Calculations on NaAlSe2 (space group R3m) with r2SCAN-L yield an average volume per atom of 21.2 Å^3/atom. Measurements on NaAlSe2 (C2/c) find a volume of 24.88 Å³/atom (diffraction).
With PBEsol, we obtain for NbRuMo4 (space group Cmm2) an average volume per atom of 15.4 Å^3/atom.
Calculations on RuCoAl (space group Cmcm) (-1.6% biaxial strain in the (001) plane) with HSE12 yield an average volume per atom of 12.9 Å^3/atom.
Calculations on Hf2TaN2 (space group R3m) with PBEsol yield an average volume per atom of 13.1 Å^3/atom.
With PET-MAD-S 1.6 (machine-learned potential), we obtain for Ir₂Al₃ (space group I4/mmm) an average volume per atom of 14.0 Å^3/atom.
Calculations on Ca2MgN2 (space group C2/m) (-1% biaxial strain in the (001) plane) with PBEsol yield an average volume per atom of 16.7 Å^3/atom.
With r2SCAN, we obtain for BaRh₂B₂ (space group I4/mmm) an average volume per atom of 17.5 Å^3/atom. Experimentally, it has a volume of 17.24 Å³/atom (diffraction).
With optB86b-vdW, we obtain for Ag₃SeO₄F (space group P-43m) an average volume per atom of 14.8 Å^3/atom.
With BEEF-vdW, we obtain for BaCdAgGe₂ (space group I-4m2) an average volume per atom of 25.3 Å^3/atom.
Calculations on Sr₂NbSnO₆ (space group I4/m) with PET-OMat-S (machine-learned potential) yield an average volume per atom of 14.1 Å^3/atom.
Calculations on InAlBAs₃ (space group P3m1) with HSE06 yield an average volume per atom of 21.5 Å^3/atom.
With PBEsol, we obtain for AgTlS (space group P-6m2) an average volume per atom of 23.2 Å^3/atom.
With PET-OMat-S+D3(BJ) (machine-learned potential), we obtain for Mg2CaI6 (space group C2/m) an average volume per atom of 35.7 Å^3/atom.
With r2SCAN-L, we obtain for In₃Ga₃P₄As₂ (space group P3m1) an average volume per atom of 23.9 Å^3/atom.
With MS-PBEl, we obtain for BaCa (space group Pm-3m) an average volume per atom of 56.5 Å^3/atom.
Calculations on ordered Cd₀.₅Zn₀.₅S (space group R3m) with PBEsol yield an average volume per atom of 21.9 Å^3/atom.